In experiments on MoN (P63mc) at ambient pressure, the volume is 10.01 Å³/atom (diffraction). At the optB86b-vdW level, NiAs-type MoN [#194] (7.5 GPa) shows a volume of 9.8 Å³ per atom.
According to GGA-PBE, K2MoCl3Br3 [R3m] has a volume of 30.6 Å³ per atom.
At the PET-MAD-S 1.6+D3(BJ) (machine-learned potential) level, AlB$_7$N$_8$ [#25] shows a formation energy of -1.24 eV per atom.
When LaTaO4 (Cmc21) is measured, the volume is 13.61 Å³/atom (diffraction). According to GGA-PBE, LaTaO4 [P-4m2] has a volume of 12.8 Å³ per atom.
At the r²SCAN level, C$_2$SiTa [#186] (remark: doubtful: it includes the strain energy of another functional's geometry) shows a formation energy of -0.01 eV per atom.
According to GGA-PBE, AlCo$_2$Ga [#123] (+0.8% (100) biaxial strain) has a volume of 11.9 Å³ per atom.
According to PET-OMat-S (machine-learned potential), HgNa$_2$O$_2$ [#139] (+2.4% (001) biaxial strain) has an energy relative to the unstrained cell of 4.267 meV/atom and a mean in-plane stress, positive in tension of 1.657 GPa.
Experiment gives Ba2Sb2Zn (Ibam) a = 7.192, b = 14.133, c = 6.96 Å (200 K, diffraction, on the paper's own axes). At the GGA-PBEsol level, Ba$_2$Sb$_2$Zn [#72] (+0.5% (001) biaxial strain) shows a lattice constant a of 7.170 Å, a lattice constant b of 14.12 Å, a lattice constant c of 6.895 Å, a density of 5.554 g/cm³, a mean distance to the nearest neighbour of 2.988 Å and a shortest distance from Zn to its first shell of neighbours of 2.759 Å.
According to PET-OMAD-S (machine-learned potential), C$_5$Ta$_4$V [#139] has a formation energy of -0.63 eV per atom.
At the LDA level, SnTe$_2$ [#227] (+3% (001) biaxial strain) (remark: doubtful) shows an energy relative to the unstrained cell of 4.806 meV/atom.
At the PET-OMAD-S (machine-learned potential) level, MoN$_2$W [#156] ([1$\bar{1}$00]–[11$\bar{2}$0] shear strain: +3%) shows an energy relative to the unstrained cell of 4.438 meV/atom and a shear stress of 4.986 GPa.
At the LDA (VWN) level, PtS$_4$Zr [#10] (-3% (100) biaxial strain) shows a computed band gap of 0.35 eV.
At the PBE+rVV10L level, AgAsClNi [#160] (20 GPa) shows a volume of 14.8 Å³ per atom.
According to GGA-PBEsol, FeNi$_5$Pt$_2$ [#123] (-0.75% (001) biaxial strain) has a strain normal to the (001) plane of 0.881 %.
According to SevenNet-0 (machine-learned potential), Hf$_3$Ni$_2$Si$_3$ [#63] (+1.6% biaxial (010) strain at constant perpendicular cell length) has an energy relative to the unstrained cell of 8.325 meV/atom and a mean in-plane stress, positive in tension of 5.220 GPa.
As measured, Al0.5In0.5N (alloy, wurtzite, P63mc) has an optical gap of 2.56 eV (film, sputtered on sapphire, degenerate n-type 10^20-10^21 cm-3, Burstein-Moss shifted). At the r²SCAN+D3(BJ) level, AlInN$_2$ [#156] (+1% (0001) biaxial strain) shows a computed smallest direct gap of 1.428 eV.
According to r²SCAN+rVV10, MoReS$_8$W$_2$ [#156] ([1$\bar{1}$00]–[0001] shear strain: +4.5%) has a density of states within about 0.4 eV of the Fermi level of 0.277 states/eV per atom.
According to LDA, CdMn$_2$O$_3$ [#12] (without spin polarization) has a density of states within about 0.4 eV of the Fermi level of 1.054 states/eV per atom.
At the PET-MAD-S 1.6+D3(BJ) (machine-learned potential) level, AgNbO$_3$ [#227] shows a shear modulus (Hill average) of 47.91 GPa, a Young's modulus (Hill average) of 126.4 GPa, an elastic constant C11 of 169.5 GPa, an elastic constant C12 of 90.40 GPa, an elastic constant C44 of 54.44 GPa and a Poisson's ratio (Hill average) of 0.320.
At the GGA-PBEsol level, AgCrF$_3$ [#140] (without spin polarization) shows a density of states within about 0.2 eV of the Fermi level of 1.480 states/eV per atom and an energy relative to the ferromagnetic start of 1805 meV per Cr atom.
According to rev-vdW-DF2, a sheet of GeSc2Se2Te2 (-0.5% biaxial strain in its plane) has a density of states within about 0.2 eV of the Fermi level of 0.285 states/eV per atom, an energy relative to the unstrained cell of 0.383 meV/atom and a mean in-plane stress, positive in tension of -0.607 N/m.
According to GGA-PBEsol, a two-dimensional (2D) nanosheet of BiSbSeTe$_2$ (+3% uniaxial strain along the shortest lattice vector, other dimensions fixed) has an electron effective mass of 0.09 electron masses.
At the SevenNet-0 (machine-learned potential) level, BaGd [Pm-3m] (+2% biaxial strain in the (001) plane, other dimensions held) shows an energy relative to the unstrained cell of 3.132 meV/atom and a mean in-plane stress, positive in tension of 0.502 GPa.
According to PBE0@PBE, SSe$_8$TeZn$_{10}$ [#8] has a computed smallest direct gap of 2.673 eV.
According to GGA-PBE, GeInLa [#187] has a volume of 26.5 Å³ per atom.
Experimentally, unstrained Li2O (Fm-3m) has a = 4.614 Å (diffraction). Experimentally, unstrained Li2O (cubic, Fm-3m) has a density of 2.02 g/cm³ (298 K). According to r²SCAN, α-Li$_2$O (-2% (111) biaxial strain) has a lattice constant a of 4.526 Å, a density of 2.142 g/cm³, a mean distance to the nearest neighbour of 1.948 Å, a shortest distance from O to its first shell of neighbours of 1.948 Å, a longest distance from O to its first shell of neighbours of 1.996 Å and a strain normal to the (111) plane of 1.481 %.
At the CHGNet 0.3.0 (machine-learned potential) level, NbO$_5$Ta [#107] shows a volume of 19.4 Å³ per atom.
At the PBE+D3(BJ) level, Nb$_3$S$_4$Se$_4$V [#164] (+2% (0001) biaxial strain) shows a volume of 19.5 Å³ per atom.
At the r²SCAN level, N$_8$PbSi$_5$ [#166] (+1.5% (0001) biaxial strain) shows a computed band gap of 1.42 eV.
At the MACE-MPA-0 (machine-learned potential) level, h-FeO$_3$Y [#194] (+1.5% (0001) biaxial strain) (remark: not the ground state) shows an energy relative to the unstrained cell of 3.042 meV/atom and a mean in-plane stress, positive in tension of 2.422 GPa.
At the r²SCAN level, Mo4FeSe8 [F-43m] shows a density of states within about 0.4 eV of the Fermi level of 0.498 states/eV per atom, a spin polarisation near the Fermi level of -34.39 % and a largest spin moment on one atom of 3.616 μB.
At the r²SCAN level, VFeP [F-43m] shows an electron effective mass of 0.46 electron masses.